tetragonal Cs₂MoCl₄Br₂ (I4/mmm) by HSE06 => calculated gap between filled and empty levels 1.405 eV, largest spin moment on one atom 1.717 μB
Ti5NbZn6 (Immm) by PBEsol => density of states within about 0.4 eV of the Fermi level 0.897 states/eV per atom, spin polarisation near the Fermi level -1.95 %, largest spin moment on one atom 0.192 μB
trigonal Ga₅AlN₅As (P3) by LDA => calculated widest gap near the Fermi level 1.320 eV, calculated gap between filled and empty levels 1.320 eV
triclinic MgP₂H₁₀O₁₀ (P1̄), germanium dopant on a phosphorus site, 1-in-4 replacement by rVV10 => net spin moment of the cell 1 μB, largest spin moment on one atom 0.101 μB
tetragonal CaGa₂SiN₄ (I4̄2m), neutral vacant silicon site, 32 atoms per supercell by r2SCAN => net spin moment of the cell 4 μB, largest spin moment on one atom 0.711 μB
orthorhombic LaPtGe₃ (Fmm2) by MS0 => density of states within about 0.4 eV of the Fermi level 0.270 states/eV per atom
Be2Zn5S4Se3 (R3m) by DD-RSH-CAM => calculated widest gap near the Fermi level 3.649 eV, calculated gap between filled and empty levels 3.649 eV
monoclinic wolframite-type CuWO₄, yttrium dopant on a tungsten site, 1-in-4 replacement by CAM-B3LYP (remark: not the ground state; doubtful: the cell isn't fully relaxed) => calculated widest gap near the Fermi level 4.064 eV, calculated gap between filled and empty levels 4.064 eV, net spin moment of the cell 3 μB, largest spin moment on one atom 1.161 μB; vs experiment: undoped CuWO4 (triclinic, wolframite-related, P-1): band gap = 2.3 eV (300 K, optical absorption)
(110) tetragonal PtAgCu₂ surface (P4/mmm), 3.9 Å thick film by HSE06 (remark: doubtful: it includes the strain energy of another functional's geometry) => surface energy 1.5 J/m2
BaLaZn2Si2 (P-3m1), (11-20) surface, 6.4 Å film by r²SCAN+SOC => surface energy 1.1 J/m2
rhombohedral ScGa₃Al₃N₇ (R3m), silicon dopant on a gallium site (site 1 of 3), 16.7% Si doping by r2SCAN => calculated widest gap near the Fermi level 0.957 eV, calculated gap between filled and empty levels 0.000 eV
(112̄0) WC-type ZrSe surface, 5.3 Å thick film by PBEsol => density of states within about 0.2 eV of the Fermi level 0.939 states/eV per atom
Sb6S4Se2Te3 (Cm), sheet, 1 layer by r²SCAN+D3(BJ) => mean distance to the nearest neighbour 2.769 Å, height between the outermost atoms 7.172 Å, lattice constant a 4.049 Å, lattice constant b 20.97 Å
tetragonal MgPt₄Ni₄ (I4/mmm) by MACE-MPA-0 (machine-learned potential) => shear modulus (Hill average) 80.77 GPa, Young's modulus (Hill average) 211.6 GPa, elastic constant C11 283.4 GPa, elastic constant C12 107.0 GPa, elastic constant C13 156.1 GPa, elastic constant C33 268.6 GPa
(111) cubic Hf₂Ru₆C surface (Fm3̄m), 18.3 Å thick film by r²SCAN+SOC => surface energy 2.7 J/m2
thortveitite-type Sc₂Ge₂O₇, chromium dopant on a germanium site, 1-in-6 replacement by HSE06 => substitution energy -0.3 eV
trigonal Mg₂CdZnO₄ (P3m1) by PBEsol => shear modulus (Hill average) 31.59 GPa, Young's modulus (Hill average) 87.02 GPa, elastic constant C11 163.5 GPa, elastic constant C12 93.79 GPa, elastic constant C13 94.21 GPa
stibnite Sb₂S₃, vanadium dopant on an antimony site (3-fold site), 6.25% V doping by r²SCAN+rVV10 => lattice constant a 11.57 Å, lattice constant b 3.853 Å, lattice constant c 10.79 Å, mean distance from the doped site to its 3 nearest neighbours 2.472 Å, change in volume per atom -2.541 %
RbK2LaBr6 (R3), Y substituting for La, 1 in 4 by SevenNet-l3i5+D3(BJ) (machine-learned potential) => substitution energy 0.3 eV
monoclinic CdIn₂SnAsP₃ (Cm) by r2SCAN => formation energy -0.3 eV/atom
orthorhombic Eu₂MgZnAl₆ (C222) by r2SCAN => energy of mixing from EuMgAl3 and EuZnAl3 in the I-4m2 structure 4.019 meV/atom, Poisson's ratio (Hill average) 0.211, longitudinal speed of sound in a polycrystal 5.126 km/s, transverse speed of sound in a polycrystal 3.103 km/s, elastic Debye temperature 368.1 K
tetragonal BaScSn (P4/nmm) by PBEsol => formation energy -0.6 eV/atom
C11b Cr₂Al (I4/mmm), niobium dopant on an aluminum site, 1-in-9 replacement by OFR2 => substitution energy 0.6 eV
triclinic Al₂Ga₂Se₄TeS (P1) by GW (G0W0 from r²SCAN) => calculated band gap 3.3 eV
L12-ordered CoPt₃ by r2SCAN => lattice constant a 3.870 Å; vs experiment: a = 3.83 Å (cP4)
α-P₃N₅ (C2/c), arsenic dopant on a nitrogen site (site 2 of 3), 1-in-20 replacement by HSE06 => lattice constant a 8.184 Å, lattice constant b 5.880 Å, lattice constant c 9.282 Å, mean distance from the doped site to its 2 nearest neighbours 2.164 Å, change in volume per atom 1.859 %
monoclinic InGa₃TeSe₃ (Cm), 2D sheet, 1 monolayer by MACE-MPA-0+D3(BJ) (machine-learned potential) => formation energy -0.4 eV/atom
orthorhombic Ni₁₃Al₃ (Amm2), lead dopant on an aluminum site (next to 2 Al and 10 Ni), 1-in-6 replacement by PBEsol => density of states within about 0.4 eV of the Fermi level 1.472 states/eV per atom, spin polarisation near the Fermi level -12.84 %, largest spin moment on one atom 0.180 μB
(001) cubic Mn surface (Pm3̄n), 11.5 Å thick film by MEAM (force field) => surface energy 1.5 J/m2
(101̄1) rhombohedral Cu₇In₆ surface (R3̄m), 13.3 Å thick film by r²SCAN+D3(BJ)-ATM => density of states within about 0.2 eV of the Fermi level 0.286 states/eV per atom
LiW15 (R-3m), far pair by GFN1-xTB (tight binding) (remark: doubtful: it includes the strain energy of another functional's geometry) => interaction energy of the pair (negative for attraction) 0.201 eV
CaSnF6 (Fm-3m), (001) surface, 8.4 Å film by LDA => ionization energy 9.8 eV